Relaxed structures from a DFT study of interstitial Fe in Dy2O3 (Ia-3)

They can include metastable forms and reference structures, such as a clean host or a free molecule. Learned potentials proposed many of the starting structures, and made any amorphous part.

A periodic cell (Dy32FeO48, charge +2, net moment 4 μB), relaxed in HSE06 with forces of up to 0.10 eV/Å left:
81
Lattice="0 0 -10.5989 0 10.5989 0 10.5989 0 0" pbc="T T T"
Dy 0.031 5.284 -10.587
O 3.807 1.371 -9.574
O 6.767 3.912 -9.619
O 1.524 6.662 -9.539
O 8.915 9.163 -9.373
O 4.226 9.086 -9.254
O 9.546 1.503 -9.229
O 1.064 3.792 -9.222
O 6.476 6.884 -9.233
O 6.657 1.073 -9.094
O 3.938 4.279 -9.126
O 1.352 9.578 -9.124
O 9.205 6.449 -9.009
Dy 5.264 2.654 -8.309
Dy 0.148 7.946 -8.259
Dy 2.989 0.016 -7.974
Dy 7.649 5.103 -8.004
Fe 7.958 7.941 -7.956
Dy 8.267 0.179 -7.908
Dy 2.33 5.266 -7.938
Dy 5.17 7.935 -7.653
Dy 0.055 2.628 -7.602
O 6.712 9.432 -6.903
O 1.38 1.003 -6.786
O 9.26 4.209 -6.818
O 3.966 6.303 -6.788
O 4.254 1.491 -6.69
O 6.371 3.779 -6.683
O 1.092 6.795 -6.658
O 9.441 8.997 -6.679
O 7.002 6.718 -6.538
O 3.794 9.219 -6.372
O 9.15 1.37 -6.293
O 1.511 3.911 -6.338
Dy 5.288 -0.001 -5.325
Dy 2.657 2.291 -5.298
Dy 7.978 2.984 -5.278
Dy 0.015 5.288 -5.302
Dy 5.333 5.272 -5.301
Dy 2.679 7.591 -5.277
Dy 0.023 10.568 -5.285
Dy 7.947 8.278 -5.126
O 6.797 1.36 -4.3
O 3.846 3.929 -4.295
O 9.105 6.647 -4.224
O 1.522 9.206 -4.249
O 1.043 1.473 -3.928
O 9.579 3.795 -3.924
O 4.305 6.776 -3.947
O 6.309 9.121 -3.933
O 3.939 1.021 -3.824
O 6.695 4.244 -3.81
O 1.396 6.323 -3.815
O 9.245 9.536 -3.774
Dy 5.306 2.64 -3.01
Dy 0.045 7.921 -2.992
Dy 7.603 0.033 -2.667
Dy 3.011 5.282 -2.665
Dy 2.307 0 -2.648
Dy 8.315 5.25 -2.647
Dy 0.012 2.642 -2.304
Dy 5.274 7.96 -2.32
O 9.223 1.039 -1.503
O 1.379 4.261 -1.489
O 6.673 6.345 -1.539
O 3.922 9.559 -1.498
O 6.338 1.488 -1.389
O 4.276 3.809 -1.385
O 9.608 6.76 -1.379
O 1.014 9.105 -1.366
O 3.796 6.675 -1.064
O 6.812 9.234 -1.089
O 1.472 1.354 -1.017
O 9.12 3.922 -1.013
Dy 7.97 7.604 -0.187
Dy 10.583 0.01 -0.012
Dy 7.939 2.298 -0.035
Dy 2.661 2.991 -0.015
Dy 5.295 5.313 -0.027
Dy 2.639 8.29 -0.036
Dy 5.304 10.593 -0.011

A periodic cell (Dy32FeO48, charge +4, net moment 4 μB), relaxed in HSE06:
81
Lattice="0 0 -10.5989 0 10.5989 0 10.5989 0 0" pbc="T T T"
Dy 5.295 10.597 -10.596
O 3.803 1.38 -9.563
O 6.751 3.913 -9.636
O 1.458 6.685 -9.509
O 4.177 9.082 -9.265
O 9.533 1.47 -9.224
O 1.048 3.795 -9.223
O 6.471 6.896 -9.242
O 8.71 9.081 -9.205
O 6.639 1.097 -9.066
O 3.923 4.301 -9.125
O 1.333 9.627 -9.126
O 9.068 6.688 -8.712
Dy 5.238 2.671 -8.301
Dy 0.231 8.018 -8.172
Dy 2.991 0.037 -7.966
Dy 7.648 5.04 -8.011
Dy 8.25 0.256 -7.885
Dy 2.307 5.26 -7.931
Fe 7.948 7.947 -7.949
Dy 5.067 7.879 -7.725
Dy 0.061 2.625 -7.596
O 6.83 9.207 -7.185
O 1.376 0.997 -6.772
O 9.258 4.199 -6.83
O 3.965 6.269 -6.771
O 4.25 1.502 -6.674
O 6.364 3.827 -6.672
O 7.188 6.814 -6.693
O 9.428 9.002 -6.654
O 1.122 6.814 -6.632
O 3.84 9.211 -6.388
O 9.146 1.385 -6.261
O 1.495 3.917 -6.334
Dy 5.212 0.037 -5.257
Dy 2.628 2.303 -5.296
Dy 7.971 2.997 -5.259
Dy 0.004 5.299 -5.301
Dy 0.024 10.591 -5.254
Dy 5.257 5.215 -5.249
Dy 2.688 7.602 -5.245
Dy 7.991 8.266 -5.072
O 6.774 1.361 -4.313
O 3.824 3.918 -4.273
O 9.088 6.644 -4.191
O 1.523 9.21 -4.237
O 6.305 9.123 -3.98
O 1.04 1.482 -3.918
O 9.563 3.816 -3.918
O 4.3 6.767 -3.937
O 3.93 1.023 -3.817
O 6.677 4.241 -3.789
O 1.383 6.329 -3.804
O 9.25 9.531 -3.755
Dy 5.3 2.642 -2.976
Dy 0.048 7.922 -2.962
Dy 7.604 0.05 -2.675
Dy 2.996 5.294 -2.655
Dy 2.303 0.003 -2.643
Dy 8.293 5.247 -2.623
Dy 10.597 2.656 -2.321
Dy 5.251 7.974 -2.337
O 9.22 1.056 -1.51
O 1.368 4.274 -1.481
O 6.648 6.365 -1.543
O 3.916 9.567 -1.494
O 6.334 1.481 -1.38
O 4.259 3.816 -1.379
O 0.998 9.129 -1.361
O 9.592 6.772 -1.318
O 3.776 6.686 -1.061
O 6.809 9.251 -1.108
O 1.474 1.379 -1.025
O 9.123 3.936 -0.986
Dy 7.906 7.63 -0.227
Dy 2.61 8.294 -0.053
Dy 0.042 0.082 -0.049
Dy 7.927 2.301 -0.039
Dy 2.67 2.994 -0.002
Dy 0.086 5.26 -0.04
Dy 5.274 5.305 -0.044

A periodic cell (Dy32FeO48, charge -2, net moment 2 μB), relaxed in HSE06 with forces of up to 0.14 eV/Å left:
81
Lattice="0 0 -10.5989 0 10.5989 0 10.5989 0 0" pbc="T T T"
Dy 2.601 2.93 -10.538
O 3.942 1.399 -9.651
O 6.791 3.956 -9.577
O 1.528 6.688 -9.588
O 9.094 9.256 -9.599
O 1.339 9.481 -9.357
O 9.447 1.615 -9.28
O 4.298 9.062 -9.268
O 1.024 3.901 -9.244
O 6.354 6.804 -9.247
O 6.684 1.038 -9.118
O 3.929 4.254 -9.097
O 9.229 6.348 -9.113
Dy 5.326 2.654 -8.326
Dy 0.057 8.016 -8.233
Fe 0.91 0.121 -8.056
Dy 8.334 0.006 -7.966
Dy 2.304 5.326 -7.969
Dy 7.615 5.317 -7.968
Dy 3.252 10.559 -7.939
Dy 10.586 2.716 -7.669
Dy 5.344 7.951 -7.602
O 9.206 4.3 -6.793
O 3.934 6.363 -6.837
O 6.672 9.595 -6.82
O 1.304 1.276 -6.687
O 4.282 1.536 -6.665
O 6.344 3.809 -6.683
O 1.015 6.736 -6.691
O 9.37 8.962 -6.655
O 6.784 6.656 -6.351
O 9.075 1.376 -6.349
O 1.525 3.993 -6.337
O 3.986 9.201 -6.253
Dy 2.599 7.699 -5.407
Dy 0.043 10.49 -5.403
Dy 5.359 0.043 -5.29
Dy 2.635 2.344 -5.294
Dy 7.964 3.002 -5.318
Dy 0.005 5.311 -5.309
Dy 5.268 5.31 -5.32
Dy 7.908 8.265 -5.274
O 9.085 6.66 -4.252
O 6.829 1.412 -4.232
O 3.8 3.953 -4.247
O 1.508 9.222 -4.22
O 4.249 6.827 -3.968
O 1.052 1.495 -3.946
O 9.545 3.815 -3.944
O 6.333 9.143 -3.916
O 3.948 1.082 -3.815
O 6.655 4.282 -3.811
O 1.372 6.36 -3.822
O 9.222 9.525 -3.811
Dy 5.295 2.673 -2.985
Dy 0.003 7.964 -3.006
Dy 2.312 0.016 -2.688
Dy 7.645 0.013 -2.67
Dy 2.981 5.318 -2.669
Dy 8.284 5.311 -2.659
Dy 0.016 2.67 -2.355
Dy 5.3 7.953 -2.341
O 9.22 1.114 -1.557
O 1.373 4.274 -1.513
O 6.66 6.344 -1.51
O 3.952 9.56 -1.533
O 6.343 1.497 -1.402
O 4.24 3.798 -1.361
O 9.547 6.821 -1.391
O 1.053 9.124 -1.445
O 1.512 1.405 -1.14
O 9.102 3.965 -1.069
O 3.806 6.672 -1.085
O 6.835 9.22 -1.087
Dy 2.642 8.305 -0.069
Dy 0.01 0.084 -0.042
Dy 7.934 2.351 -0.043
Dy 0.011 5.346 -0.017
Dy 5.272 5.311 -0.009
Dy 7.976 7.622 0.001
Dy 5.349 10.594 -0.037

A periodic cell (Dy32FeO48, charge -1, net moment 3 μB), relaxed in HSE06 with forces of up to 0.22 eV/Å left:
81
Lattice="0 0 -10.5989 0 10.5989 0 10.5989 0 0" pbc="T T T"
Dy 10.563 0.083 -10.588
Dy 7.938 7.612 -10.595
Dy 2.595 2.937 -10.547
O 3.923 1.403 -9.64
O 6.763 3.949 -9.562
O 1.482 6.659 -9.559
O 9.062 9.236 -9.561
O 9.381 1.609 -9.263
O 4.278 9.06 -9.257
O 1.003 3.86 -9.233
O 6.329 6.789 -9.231
O 1.302 9.408 -9.23
O 6.64 1.028 -9.107
O 3.904 4.25 -9.092
O 9.196 6.318 -9.113
Dy 5.316 2.672 -8.311
Dy 10.547 7.914 -8.228
Dy 8.276 -0.001 -7.95
Fe 0.992 0 -7.948
Dy 3.339 0.001 -7.95
Dy 2.285 5.299 -7.949
Dy 7.588 5.301 -7.949
Dy 10.549 2.684 -7.672
Dy 5.318 7.929 -7.589
O 9.196 4.28 -6.789
O 3.905 6.351 -6.81
O 6.64 9.573 -6.793
O 1.303 1.19 -6.668
O 6.329 3.81 -6.67
O 1.003 6.739 -6.667
O 4.278 1.539 -6.642
O 9.382 8.992 -6.638
O 9.062 1.364 -6.34
O 1.482 3.939 -6.341
O 6.763 6.651 -6.337
O 3.924 9.196 -6.261
Dy 2.594 7.661 -5.352
Dy 5.329 0.014 -5.258
Dy 2.623 2.331 -5.264
Dy 7.938 2.989 -5.306
Dy 5.252 5.298 -5.301
Dy 10.586 5.287 -5.288
Dy 7.892 8.251 -5.263
Dy 10.563 10.517 -5.31
O 6.805 1.39 -4.226
O 3.775 3.939 -4.24
O 9.077 6.651 -4.241
O 1.472 9.218 -4.209
O 1.024 1.48 -3.924
O 9.522 3.798 -3.931
O 4.224 6.808 -3.945
O 6.317 9.121 -3.902
O 3.919 1.062 -3.789
O 6.636 4.265 -3.803
O 1.349 6.349 -3.801
O 9.2 9.512 -3.781
Dy 5.275 2.662 -2.976
Dy 10.582 7.943 -2.966
Dy 2.289 0 -2.651
Dy 7.62 0 -2.65
Dy 2.958 5.299 -2.652
Dy 8.257 5.3 -2.651
Dy 10.583 2.657 -2.334
Dy 5.277 7.937 -2.325
O 9.2 1.088 -1.521
O 1.351 4.252 -1.5
O 6.637 6.335 -1.498
O 3.919 9.537 -1.511
O 6.316 1.478 -1.399
O 4.223 3.793 -1.357
O 9.521 6.801 -1.37
O 1.024 9.119 -1.376
O 1.472 1.381 -1.091
O 9.077 3.948 -1.061
O 3.774 6.66 -1.062
O 6.805 9.21 -1.076
Dy 7.891 2.349 -0.039
Dy 5.252 5.301 -0.001
Dy 10.586 5.312 -0.013
Dy 2.622 8.268 -0.036
Dy 5.329 10.586 -0.043

A periodic cell (Dy32FeO48, charge +3, net moment 1 μB), relaxed in HSE06:
81
Lattice="0 0 -10.5989 0 10.5989 0 10.5989 0 0" pbc="T T T"
Dy 2.658 2.997 -10.596
Dy 5.299 10.598 -10.598
O 3.805 1.384 -9.566
O 6.766 3.951 -9.611
O 1.496 6.668 -9.526
O 4.198 9.083 -9.258
O 8.854 9.135 -9.291
O 9.527 1.495 -9.228
O 1.052 3.792 -9.213
O 6.64 1.099 -9.084
O 3.932 4.304 -9.122
O 6.606 7.042 -9.136
O 1.347 9.61 -9.131
O 9.136 6.605 -8.853
Dy 5.255 2.679 -8.298
Dy 0.181 7.979 -8.233
Dy 2.985 0.031 -7.972
Dy 7.664 5.117 -7.98
Dy 8.234 0.18 -7.917
Dy 2.314 5.266 -7.925
Fe 7.949 7.948 -7.949
Dy 5.118 7.917 -7.664
Dy 0.043 2.618 -7.599
O 6.761 9.291 -7.043
O 1.367 0.993 -6.775
O 9.257 4.198 -6.813
O 3.952 6.286 -6.766
O 9.292 8.854 -6.761
O 4.247 1.505 -6.684
O 6.37 3.802 -6.668
O 1.1 6.813 -6.639
O 7.043 6.76 -6.605
O 3.803 9.228 -6.371
O 9.131 1.346 -6.286
O 1.493 3.913 -6.331
Dy 5.25 0.019 -5.298
Dy 2.641 2.3 -5.301
Dy 7.973 2.984 -5.267
Dy 5.298 5.25 -5.279
Dy -0.001 5.298 -5.299
Dy 2.68 7.599 -5.255
Dy 0.02 -0.001 -5.25
Dy 7.917 8.233 -5.118
O 6.775 1.366 -4.305
O 3.83 3.929 -4.279
O 9.084 6.639 -4.198
O 1.506 9.213 -4.247
O 6.287 9.131 -3.952
O 1.02 1.468 -3.929
O 9.567 3.805 -3.914
O 4.305 6.774 -3.932
O 3.929 1.019 -3.83
O 6.684 4.247 -3.792
O 1.385 6.33 -3.806
O 9.229 9.525 -3.802
Dy 5.302 2.64 -2.997
Dy 0.031 7.924 -2.984
Dy 7.6 0.043 -2.68
Dy 2.997 5.301 -2.657
Dy 8.297 5.254 -2.619
Dy 2.301 10.595 -2.641
Dy 10.595 2.657 -2.301
Dy 5.267 7.972 -2.314
O 9.214 1.05 -1.506
O 1.369 4.278 -1.468
O 6.669 6.371 -1.496
O 3.914 9.566 -1.493
O 6.331 1.492 -1.384
O 4.279 3.829 -1.369
O 0.993 9.122 -1.366
O 9.61 6.765 -1.346
O 3.792 6.683 -1.052
O 6.814 9.257 -1.1
O 1.469 1.368 -1.02
O 9.123 3.931 -0.993
Dy 7.98 7.663 -0.18
Dy 0 0.048 -0.019
Dy 7.925 2.313 -0.031
Dy 0.048 5.278 0
Dy 5.279 5.298 -0.049
Dy 2.619 8.296 -0.043

A periodic cell (Dy32FeO48, charge +3, net moment 5 μB), relaxed in HSE06:
81
Lattice="0 0 -10.5989 0 10.5989 0 10.5989 0 0" pbc="T T T"
Dy 0.04 5.276 -10.585
Dy 5.3 10.597 -10.597
O 3.805 1.383 -9.568
O 6.764 3.951 -9.614
O 1.509 6.668 -9.528
O 4.194 9.089 -9.254
O 8.873 9.172 -9.343
O 9.528 1.509 -9.228
O 1.059 3.789 -9.209
O 6.555 7.023 -9.172
O 6.644 1.104 -9.09
O 3.934 4.3 -9.121
O 1.347 9.613 -9.133
O 9.172 6.554 -8.872
Dy 5.254 2.673 -8.302
Dy 0.21 7.974 -8.237
Dy 2.979 0.035 -7.972
Dy 7.659 5.088 -7.975
Dy 8.238 0.209 -7.922
Dy 2.319 5.262 -7.925
Fe 7.949 7.948 -7.949
Dy 5.088 7.922 -7.659
Dy 0.044 2.624 -7.595
O 6.725 9.342 -7.025
O 1.364 0.997 -6.776
O 9.253 4.193 -6.807
O 3.952 6.283 -6.764
O 4.24 1.508 -6.688
O 6.369 3.788 -6.669
O 9.343 8.873 -6.725
O 7.024 6.724 -6.554
O 1.104 6.807 -6.643
O 3.789 9.228 -6.369
O 9.133 1.346 -6.283
O 1.493 3.914 -6.329
Dy 5.259 0.021 -5.312
Dy 2.641 2.299 -5.293
Dy 7.972 2.979 -5.263
Dy 5.313 5.258 -5.277
Dy 10.598 5.299 -5.299
Dy 2.674 7.595 -5.254
Dy 0.022 10.584 -5.258
Dy 7.923 8.237 -5.088
O 6.777 1.364 -4.301
O 3.831 3.929 -4.281
O 9.09 6.643 -4.194
O 1.509 9.208 -4.239
O 6.284 9.132 -3.952
O 1.017 1.466 -3.929
O 9.569 3.804 -3.914
O 4.301 6.776 -3.934
O 3.93 1.016 -3.831
O 6.688 4.239 -3.789
O 1.384 6.329 -3.805
O 9.228 9.527 -3.789
Dy 5.294 2.64 -2.999
Dy 0.035 7.925 -2.979
Dy 7.596 0.043 -2.674
Dy 2.999 5.292 -2.657
Dy 2.299 0.005 -2.641
Dy 8.302 5.254 -2.624
Dy 0.005 2.657 -2.299
Dy 5.263 7.971 -2.319
O 9.209 1.058 -1.509
O 1.369 4.281 -1.467
O 6.669 6.369 -1.509
O 3.914 9.567 -1.493
O 6.329 1.493 -1.384
O 4.281 3.831 -1.369
O 0.998 9.12 -1.364
O 9.613 6.764 -1.346
O 3.789 6.688 -1.059
O 6.807 9.253 -1.104
O 1.467 1.368 -1.017
O 9.121 3.933 -0.997
Dy 7.975 7.659 -0.21
Dy 10.585 0.039 -0.022
Dy 7.925 2.318 -0.035
Dy 2.658 2.998 -0.005
Dy 5.276 5.312 -0.04
Dy 2.625 8.301 -0.044

A periodic cell (Dy32FeO48, charge +5, net moment 3 μB), relaxed in DD-RSH-CAM with forces of up to 0.15 eV/Å left:
81
Lattice="0 0 -10.5989 0 10.5989 0 10.5989 0 0" pbc="T T T"
Dy 2.654 2.972 -10.595
O 3.802 1.374 -9.557
O 6.753 3.951 -9.621
O 1.462 6.66 -9.514
O 4.162 9.071 -9.262
O 9.509 1.465 -9.228
O 1.048 3.778 -9.22
O 8.738 9.097 -9.226
O 6.624 1.119 -9.076
O 3.921 4.296 -9.133
O 6.66 7.141 -9.104
O 1.329 9.615 -9.132
O 9.095 6.664 -8.726
Dy 5.227 2.674 -8.288
Dy 0.267 7.972 -8.204
Dy 2.97 0.039 -7.968
Dy 7.677 5.014 -7.977
Dy 8.201 0.269 -7.916
Dy 2.308 5.242 -7.925
Fe 7.939 7.941 -7.946
Dy 5.011 7.909 -7.688
Dy 0.051 2.608 -7.604
O 6.783 9.217 -7.167
O 1.357 0.986 -6.759
O 9.254 4.164 -6.816
O 3.949 6.266 -6.761
O 9.217 8.739 -6.788
O 4.23 1.503 -6.673
O 6.369 3.818 -6.665
O 7.141 6.785 -6.666
O 1.117 6.811 -6.63
O 3.817 9.221 -6.378
O 9.125 1.33 -6.271
O 1.477 3.908 -6.335
Dy 2.625 2.31 -5.296
Dy 7.959 2.972 -5.251
Dy 10.591 5.288 -5.293
Dy 0.042 0.044 -5.197
Dy 5.19 0.044 -5.24
Dy 5.233 5.191 -5.246
Dy 2.672 7.598 -5.234
Dy 7.91 8.201 -5.02
O 6.753 1.36 -4.301
O 3.807 3.91 -4.259
O 9.067 6.626 -4.17
O 1.504 9.214 -4.237
O 6.265 9.125 -3.959
O 1.026 1.472 -3.915
O 9.549 3.801 -3.914
O 4.294 6.755 -3.927
O 3.908 1.028 -3.815
O 6.666 4.232 -3.783
O 1.373 6.33 -3.807
O 9.219 9.509 -3.821
Dy 5.288 2.626 -2.979
Dy 0.037 7.918 -2.979
Dy 7.595 0.053 -2.679
Dy 2.971 5.29 -2.662
Dy 8.282 5.229 -2.614
Dy 2.307 10.591 -2.631
Dy 10.59 2.656 -2.314
Dy 5.242 7.963 -2.314
O 9.212 1.05 -1.511
O 1.371 4.255 -1.478
O 6.659 6.372 -1.472
O 3.906 9.552 -1.486
O 6.328 1.481 -1.38
O 4.252 3.81 -1.377
O 0.985 9.126 -1.366
O 9.612 6.756 -1.334
O 3.775 6.667 -1.056
O 6.811 9.255 -1.124
O 1.471 1.372 -1.034
O 9.124 3.923 -0.992
Dy 7.968 7.68 -0.273
Dy 0.088 5.239 -0.052
Dy 5.238 5.238 -0.096
Dy 2.607 8.283 -0.059
Dy 0.046 0.091 -0.048
Dy 7.918 2.31 -0.044
Dy 5.287 10.593 -0.001

A periodic cell (Dy32FeO48, charge +4, net moment 2 μB), relaxed in DD-RSH-CAM with forces of up to 0.12 eV/Å left:
81
Lattice="0 0 -10.5989 0 10.5989 0 10.5989 0 0" pbc="T T T"
Dy 2.651 2.98 -10.594
O 3.8 1.376 -9.559
O 6.752 3.947 -9.613
O 1.463 6.664 -9.52
O 4.173 9.071 -9.263
O 8.799 9.113 -9.253
O 9.516 1.482 -9.23
O 1.044 3.784 -9.216
O 6.628 1.105 -9.082
O 3.92 4.3 -9.127
O 6.629 7.084 -9.11
O 1.34 9.619 -9.136
O 9.087 6.669 -8.712
Dy 5.233 2.672 -8.294
Dy 0.229 7.99 -8.212
Dy 2.981 0.03 -7.967
Dy 7.652 5.06 -7.967
Dy 8.226 0.222 -7.926
Dy 2.299 5.252 -7.925
Fe 7.939 7.94 -7.946
Dy 5.049 7.89 -7.682
Dy 0.045 2.611 -7.598
O 6.79 9.21 -7.184
O 1.359 0.983 -6.765
O 9.25 4.177 -6.81
O 3.938 6.262 -6.756
O 9.247 8.794 -6.784
O 4.235 1.498 -6.675
O 6.362 3.8 -6.661
O 1.105 6.81 -6.629
O 7.08 6.769 -6.64
O 3.818 9.217 -6.372
O 9.125 1.335 -6.278
O 1.478 3.906 -6.333
Dy 5.204 0.031 -5.256
Dy 2.628 2.303 -5.298
Dy 7.964 2.975 -5.253
Dy 5.26 5.215 -5.261
Dy 10.592 5.287 -5.291
Dy 0.023 0.021 -5.22
Dy 2.674 7.594 -5.24
Dy 7.921 8.206 -5.085
O 6.757 1.358 -4.304
O 3.815 3.913 -4.265
O 9.076 6.628 -4.178
O 1.498 9.21 -4.242
O 6.277 9.119 -3.971
O 1.02 1.467 -3.921
O 9.552 3.803 -3.907
O 4.297 6.757 -3.928
O 3.911 1.024 -3.819
O 6.672 4.237 -3.785
O 1.374 6.328 -3.802
O 9.221 9.512 -3.815
Dy 5.292 2.633 -2.985
Dy 0.028 7.918 -2.976
Dy 7.593 0.038 -2.685
Dy 2.982 5.292 -2.658
Dy 8.284 5.243 -2.607
Dy 2.297 10.59 -2.634
Dy 10.586 2.65 -2.307
Dy 5.25 7.963 -2.316
O 9.205 1.046 -1.509
O 1.368 4.259 -1.474
O 6.656 6.369 -1.48
O 3.904 9.553 -1.491
O 6.325 1.479 -1.385
O 4.259 3.816 -1.372
O 0.982 9.125 -1.365
O 9.602 6.761 -1.323
O 3.781 6.672 -1.051
O 6.801 9.253 -1.114
O 1.463 1.369 -1.028
O 9.121 3.924 -0.988
Dy 7.957 7.675 -0.209
Dy 5.256 5.262 -0.073
Dy 2.604 8.287 -0.054
Dy 0.016 0.067 -0.033
Dy 7.913 2.307 -0.04
Dy 0.075 5.252 -0.035
Dy 5.285 10.594 -0.002

A periodic cell (Dy32FeO48, charge +4, net moment 4 μB), relaxed in DD-RSH-CAM with forces of up to 0.26 eV/Å left:
81
Lattice="0 0 -10.5989 0 10.5989 0 10.5989 0 0" pbc="T T T"
Dy 2.656 2.984 -10.588
Dy 0.029 5.268 -10.576
Dy 5.297 10.582 -10.588
O 6.77 3.93 -9.581
O 3.817 1.378 -9.546
O 1.482 6.676 -9.503
O 8.875 9.16 -9.387
O 4.178 9.078 -9.251
O 9.557 1.52 -9.242
O 1.057 3.791 -9.199
O 6.548 7.023 -9.22
O 3.938 4.308 -9.109
O 1.337 9.601 -9.115
O 6.652 1.062 -9.041
O 9.138 6.572 -8.87
Dy 5.248 2.662 -8.282
Dy 0.205 7.971 -8.226
Fe 7.943 7.927 -8.064
Dy 2.979 0.023 -7.963
Dy 8.339 0.241 -7.959
Dy 7.632 5.085 -7.958
Dy 2.296 5.244 -7.923
Dy 5.005 7.815 -7.705
Dy 0.053 2.634 -7.584
O 6.612 9.439 -7.263
O 1.359 0.987 -6.754
O 9.238 4.203 -6.8
O 9.136 8.871 -6.788
O 4.232 1.494 -6.663
O 6.35 3.83 -6.652
O 3.905 6.243 -6.734
O 1.07 6.812 -6.623
O 6.978 6.906 -6.643
O 3.819 9.189 -6.383
O 9.145 1.355 -6.277
O 1.49 3.901 -6.324
Dy 2.632 2.301 -5.279
Dy 7.953 2.971 -5.26
Dy 0.015 5.262 -5.273
Dy 0.027 0.031 -5.2
Dy 5.193 0.027 -5.245
Dy 5.244 5.221 -5.232
Dy 2.658 7.591 -5.235
Dy 7.965 8.159 -5.022
O 6.751 1.354 -4.299
O 3.812 3.911 -4.24
O 9.103 6.596 -4.177
O 1.507 9.217 -4.234
O 6.295 9.105 -3.992
O 1.024 1.47 -3.904
O 9.554 3.773 -3.908
O 4.275 6.762 -3.919
O 3.911 1.023 -3.803
O 6.669 4.223 -3.788
O 1.385 6.318 -3.796
O 9.24 9.498 -3.784
Dy 5.289 2.63 -2.961
Dy 0.06 7.906 -2.965
Dy 7.599 0.044 -2.683
Dy 8.296 5.207 -2.613
Dy 2.979 5.287 -2.622
Dy 2.302 10.597 -2.612
Dy 0.004 2.654 -2.277
Dy 5.245 7.962 -2.326
O 9.207 1.045 -1.505
O 6.663 6.357 -1.541
O 3.913 9.557 -1.483
O 6.334 1.476 -1.367
O 4.269 3.82 -1.354
O 1.361 4.272 -1.44
O 9.611 6.735 -1.363
O 1.001 9.11 -1.361
O 6.793 9.248 -1.141
O 1.467 1.362 -1.011
O 9.114 3.916 -0.98
O 3.796 6.677 -1.037
Dy 7.967 7.653 -0.28
Dy 5.291 5.293 -0.051
Dy 10.592 0.023 -0.028
Dy 7.923 2.31 -0.032
Dy 2.618 8.29 -0.044

A periodic cell (Dy32FeO48, charge +3, net moment 5 μB), relaxed in DD-RSH-CAM with forces of up to 0.13 eV/Å left:
81
Lattice="0 0 -10.5989 0 10.5989 0 10.5989 0 0" pbc="T T T"
Dy 5.287 0.022 -10.575
Dy 0.022 0.059 -10.579
Dy 7.928 2.318 -10.586
Dy 2.68 2.996 -10.584
Dy 5.323 5.291 -10.575
Dy 10.585 5.257 -10.58
Dy 7.907 7.598 -10.575
Dy 2.701 8.313 -10.576
O 1.485 6.679 -9.562
O 9.124 9.233 -9.563
O 3.793 1.38 -9.517
O 6.816 3.934 -9.516
O 9.553 1.506 -9.234
O 1.055 3.809 -9.234
O 6.354 6.792 -9.19
O 4.253 9.121 -9.191
O 6.676 1.045 -9.084
O 3.932 4.27 -9.085
O 9.225 6.34 -9.122
O 1.383 9.573 -9.122
Dy 0.005 7.955 -8.473
Dy 5.303 2.658 -8.276
Dy 8.268 0.018 -7.989
Dy 2.34 5.295 -7.988
Dy 2.971 0.012 -7.913
Dy 7.637 5.303 -7.914
Dy 0.005 2.657 -7.65
Dy 5.303 7.956 -7.618
O 3.903 6.363 -6.777
O 6.704 9.55 -6.777
O 1.323 1.06 -6.742
O 4.251 1.509 -6.66
O 6.357 3.804 -6.66
O 9.284 4.254 -6.744
O 0.986 6.889 -6.61
O 9.621 9.022 -6.61
O 9.043 1.383 -6.387
O 1.565 3.929 -6.387
O 6.766 6.666 -6.294
O 3.841 9.246 -6.294
Fe 0.004 7.955 -5.479
Dy 5.311 0.068 -5.292
Dy 2.694 2.314 -5.3
Dy 7.916 3 -5.3
Dy 5.294 5.246 -5.293
Dy 10.488 0.258 -5.204
Dy 0.12 5.055 -5.207
Dy 2.877 7.591 -5.244
Dy 7.731 8.321 -5.245
O 9.38 6.835 -4.551
O 1.225 9.075 -4.556
O 6.824 1.38 -4.224
O 3.783 3.934 -4.222
O 1.065 1.527 -3.889
O 9.545 3.787 -3.891
O 4.335 6.771 -3.879
O 6.274 9.141 -3.878
O 3.927 1.051 -3.793
O 6.681 4.264 -3.795
O 1.39 6.427 -3.787
O 9.216 9.484 -3.786
Dy 5.306 2.657 -2.958
Dy 0.006 7.957 -2.751
Dy 7.598 0.009 -2.599
Dy 2.336 0.053 -2.61
Dy 3.009 5.308 -2.598
Dy 8.273 5.261 -2.612
Dy 0.003 2.656 -2.252
Dy 5.303 7.957 -2.243
O 9.244 1.044 -1.49
O 1.363 4.269 -1.49
O 6.691 6.338 -1.485
O 3.917 9.576 -1.483
O 9.506 6.76 -1.379
O 1.102 9.155 -1.378
O 6.342 1.501 -1.349
O 4.265 3.813 -1.35
O 1.54 1.381 -1.058
O 9.069 3.935 -1.059
O 3.82 6.683 -1.005
O 6.789 9.229 -1.007
